| Crystal | Space group | System | Method | Remark | Result | lab value |
|---|---|---|---|---|---|---|
| tetragonal CoSr2O2Cl2 | I4/mmm | - | DFT-PBE | - | mean atomic volume 18.2 Å3/atom | - |
| β-potassium bismuth sulfide | - | - | DFT-PBE | - | calculated energy band gap 1.44 eV | optical gap 1.55 eV (at room temperature, by diffuse reflectance, on a powder) |
| monoclinic AuHgI3 | Cc | - | r²SCAN+rVV10 | - | calculated density 6.80 g/cm3; energy relative to competing phases 45 meV/atom; cohesive energy 1.95 eV/atom | - |
| Si2O3BrCl | P1 | - | rev-vdW-DF2 | - | mean atomic volume 23.0 Å3/atom | - |
| orthorhombic ThAl2CaO6 | Pmc2_1 | - | DFT-HSE06 | - | mean atomic volume 10.5 Å3/atom | - |
| NaInS2 | I41/amd | - | r²SCAN+rVV10 | - | calculated density 4.07 g/cm3; energy relative to competing phases 65 meV/atom; cohesive energy 3.54 eV/atom | - |
| monoclinic Be2As2O7 | Pm | - | DFT-HSE06 | - | calculated energy band gap 3.99 eV | - |
| tetragonal manganese nickel nitride | P4/mmm | - | DFT-r2SCAN | the magnetic order is undecided | net spin moment 0.50 μB per atom | - |
| monoclinic Sr4SiI3Br | C2/m | - | DFT-r2SCAN | - | mean atomic volume 40.3 Å3/atom | - |
| ZrOS | P213 | no spin | r²SCAN+rVV10 | - | G 59.2 GPa; elastic modulus 157 GPa | - |
| trigonal NbTa2B3S2 | P3m1 | - | r²SCAN+rVV10, for its lowest face | - | γ_s 0.20 J/m2; work function 5.72 eV | - |
| NaLiSiN2 | Ima2 | - | DFT-HSE06 | - | mean atomic volume 12.8 Å3/atom | - |
| rhombohedral Al2Be3Si5C8 | R3m | - | DFT-r2SCAN | - | ΔE_f -0.23 eV/atom | - |
| Rb2BeCo2Se4 | P42/nnm | - | DFT-r2SCAN | - | calculated density 4.49 g/cm3; cohesive energy 3.60 eV/atom | - |
| monoclinic niobium(III) oxide | C2/c | - | r²SCAN+D4 | - | mean atomic volume 11.5 Å3/atom | - |
| orthorhombic PdSrS2 | Cmcm | - | DFT-HSE06 | - | calculated direct gap E_g^dir 1.44 eV | - |